Within r2SCAN meta-GGA, κ-Co3AlC (space group Pm-3m, #221) is found to have a largest atomic magnetic moment of 0.99 Bohr magnetons, a magnetization of 0.65 T, an absolute spin polarisation at the Fermi level of 5 % and an energy gain of the FM state over the most stable alternative spin configuration of 19 meV per magnetic atom.
Within DFT (PBE), CePt (space group Cmcm, #63) is found to have a largest atomic magnetic moment of 0.51 Bohr magnetons, a magnetization of 0.14 T, an absolute spin polarisation at the Fermi level of 58 % and an energy gain of the FM state over the most stable alternative spin configuration of 3 meV per magnetic atom.
K4Ni3O6 (space group C2/m) was studied in r2SCAN meta-GGA, where its largest atomic magnetic moment equals 0.47 Bohr magnetons, its magnetization equals 0.11 T, its absolute spin polarisation at the Fermi level equals 100 % and its energy gain of the FM state over the most stable alternative spin configuration equals 0.0 meV per magnetic atom.
UIrPtSi2 (space group P4/nmm, #129) was studied in r2SCAN meta-GGA, where its largest atomic magnetic moment equals 2.34 Bohr magnetons, its magnetization equals 0.00 T, its absolute spin polarisation at the Fermi level equals 0.0 % and its energy gain of the FM state over the most stable alternative spin configuration equals -213 meV per magnetic atom.
Within r2SCAN+U, FeVSbO6 (space group P42nm) is found to have a largest atomic magnetic moment of 4.01 Bohr magnetons, a magnetization of 0.00 T and an energy gain of the FM state over the most stable alternative spin configuration of -27 meV per magnetic atom.
Within HSE06 hybrid DFT, NiMnS2 (space group P-3m1, #164) is found to have a largest atomic magnetic moment of 4.37 Bohr magnetons, a magnetization of 0.55 T and an energy gain of the FM state over the most stable alternative spin configuration of 64 meV per magnetic atom.
Within r2SCAN+U, BaSrCo2O5 (space group P4/mmm, #123) is found to have a largest atomic magnetic moment of 2.79 Bohr magnetons, a magnetization of 0.00 T and an energy gain of the FM state over the most stable alternative spin configuration of -196 meV per magnetic atom.
CaNiPd3O8 (space group R-3m, #166) was studied in r2SCAN+U, where its largest atomic magnetic moment equals 1.72 Bohr magnetons, its magnetization equals 0.00 T and its energy gain of the FM state over the most stable alternative spin configuration equals -2 meV per magnetic atom.
Na3Ni2O4I (space group P21/m, #11) was studied in r2SCAN meta-GGA (remark: the magnetic order is undecided), where its largest atomic magnetic moment equals 0.86 Bohr magnetons, its magnetization equals 0.16 T and its energy gain of the FM state over the most stable alternative spin configuration equals 0.0 meV per magnetic atom.
Within r2SCAN+rVV10, TiMnSb2 (space group P-3m1) is found to have a largest atomic magnetic moment of 3.89 Bohr magnetons, a magnetization of 0.60 T, an absolute spin polarisation at the Fermi level of 6 % and an energy gain of the FM state over the most stable alternative spin configuration of 31 meV per magnetic atom.
Within r2SCAN meta-GGA, GdCo4B4 (space group P42/n) is found to have a largest atomic magnetic moment of 6.99 Bohr magnetons, a magnetization of 0.00 T, an absolute spin polarisation at the Fermi level of 0.0 % and an energy gain of the FM state over the most stable alternative spin configuration of -5 meV per magnetic atom.
Within r2SCAN meta-GGA, Zr2MoAl3 (space group P63/mmc, #194) is found to have a largest atomic magnetic moment of 0.20 Bohr magnetons, a magnetization of 0.09 T, an absolute spin polarisation at the Fermi level of 6 % and an energy gain of the FM state over the most stable alternative spin configuration of 14 meV per magnetic atom.
antiperovskite Mn3PtN (space group Pm-3m, #221) was studied in r2SCAN meta-GGA, where its largest atomic magnetic moment equals 3.39 Bohr magnetons, its magnetization equals 0.00 T, its absolute spin polarisation at the Fermi level equals 0.0 % and its energy gain of the FM state over the most stable alternative spin configuration equals -109 meV per magnetic atom.
Within r2SCAN meta-GGA, V3AsTe3 (space group P63/m, #176) is found to have a largest atomic magnetic moment of 1.66 Bohr magnetons, a magnetization of 0.00 T and an energy gain of the FM state over the most stable alternative spin configuration of -44 meV per magnetic atom.
Within r2SCAN+rVV10, 3R-Fe2Ga2S5 is found to have a largest atomic magnetic moment of 3.35 Bohr magnetons and a magnetization of 0.00 T.
VMoO5 (space group Cc) was studied in r2SCAN meta-GGA, where its largest atomic magnetic moment equals 0.64 Bohr magnetons, its magnetization equals 0.00 T and its energy gain of the FM state over the most stable alternative spin configuration equals -7 meV per magnetic atom. As measured, VMoO5 (P4/n) has an ordered moment of 0.41 μB (for V, 2 K, neutron powder diffraction).
K2CoVCl6 (space group R-3, #148) was studied in r2SCAN+U, where its largest atomic magnetic moment equals 2.69 Bohr magnetons, its magnetization equals 0.29 T and its energy gain of the FM state over the most stable alternative spin configuration equals 2 meV per magnetic atom.
Within r2SCAN meta-GGA, CoBeB (space group Fmmm, #69) is found to have a largest atomic magnetic moment of 0.38 Bohr magnetons, a magnetization of 0.00 T, an absolute spin polarisation at the Fermi level of 0.0 % and an energy gain of the FM state over the most stable alternative spin configuration of -1.7 meV per magnetic atom.
Ta4Mn2Zn13 (space group P4mm, #99) was studied in r2SCAN meta-GGA (remark: the magnetic order is undecided), where its largest atomic magnetic moment equals 3.67 Bohr magnetons, its magnetization equals 0.00 T, its absolute spin polarisation at the Fermi level equals 0.0 % and its energy gain of the FM state over the most stable alternative spin configuration equals -4 meV per magnetic atom.
Within r2SCAN meta-GGA, FeRuP (space group Pnma, #62) is found to have a largest atomic magnetic moment of 2.99 Bohr magnetons, a magnetization of 0.90 T, an absolute spin polarisation at the Fermi level of 39 % and an energy gain of the FM state over the most stable alternative spin configuration of 60 meV per magnetic atom.
TiFe6Ga2Ge4 (space group P6/mmm) was studied in r2SCAN meta-GGA, where its largest atomic magnetic moment equals 2.56 Bohr magnetons, its magnetization equals 0.00 T, its absolute spin polarisation at the Fermi level equals 0.0 % and its energy gain of the FM state over the most stable alternative spin configuration equals -29 meV per magnetic atom.
Within r2SCAN meta-GGA, Na2Fe3Cl8 (space group R-3m, #166) (remark: the magnetic order is undecided) is found to have a largest atomic magnetic moment of 3.56 Bohr magnetons, a magnetization of 0.00 T and an energy gain of the FM state over the most stable alternative spin configuration of -1 meV per magnetic atom.
double perovskite LiLa2IrO6 was studied in DFT (PBE), where its largest atomic magnetic moment equals 0.79 Bohr magnetons, its magnetization equals 0.18 T, its absolute spin polarisation at the Fermi level equals 99 % and its energy gain of the FM state over the most stable alternative spin configuration equals 8 meV per magnetic atom.
Within DFT (PBE), GdRh2GeSi (space group I4mm) is found to have a largest atomic magnetic moment of 7.01 Bohr magnetons, a magnetization of 0.00 T, an absolute spin polarisation at the Fermi level of 0.0 % and an energy gain of the FM state over the most stable alternative spin configuration of -17 meV per magnetic atom.